Computed values

NbIr [P4/mmm], -0.8% biaxial strain in the (110) plane
functional: HSE06
volume: 16 Å³ per atom
lab value: unstrained NbIr (P4/mmm): volume = 15.66 Å³/atom (diffraction)

SnZn₂GeN₄ [I-4]
functional: PBEsol
volume: 12 Å³ per atom

GeSi₃ [Fmm2]
functional: PBEsol
volume: 22 Å³ per atom

AuBGeO₄ [I-4]
functional: PBEsol
volume: 12 Å³ per atom